We ran DFT (r2SCAN) on trigonal Y2AgGa3 (space group P3m1) and found that its formation energy is -0.65 eV/atom.

We ran r2SCAN+U on monoclinic Cu2MoO5 (space group C2/m) and found that its bulk modulus is 64 GPa.

We ran hybrid DFT (HSE06) on tetragonal Li2CaSnO4 (space group I-42m) and found that its theoretical band gap is 4.54 eV.

We ran the study of adsorption in HSE06+D4 (starting from r2SCAN+rVV10's structures) on the tetragonal Cd4BeTe5(210) surface (space group I-4) and found that its adsorption energy of H by HSE06+D4 is 1.43 eV.

When the monoclinic Cd2Ge2AsP3(201) surface (space group C2) is calculated with DFT (r2SCAN), the adsorption energy of whole CH4 in r2SCAN is -0.14 eV.

When gamma-LiAlO2 is calculated with DD-r2SCANH, the theoretical band gap is 8.93 eV.

When cubic YbO (space group Fm-3m) (spin-paired calculation) is calculated with r2SCAN0, the theoretical band gap is 1.69 eV. As measured, YbO (Fm-3m) has a band gap of 0.25 eV (film, optical absorption).

We ran DFT (r2SCAN) on the monoclinic Ca2InTaO6(10-1) surface (space group P21/c) and found that its surface energy is 1.35 J/m2.

When ZnSb2F8 (space group C2/m) is calculated with DFT (r2SCAN), the magnetic moment is 0.00 μB/atom.

When rhombohedral Na2Sb4O11 (space group R-3c) is calculated with DFT (r2SCAN), the magnetic moment is 0.00 μB/atom.

When tetragonal YCoGa5 (space group P4/mmm) is calculated with DFT (r2SCAN), the magnetic moment is 0.00 μB/atom.

We ran r2SCAN+rVV10 on triclinic AgGa15Se40 (space group P1) and found that its bulk modulus is 19 GPa.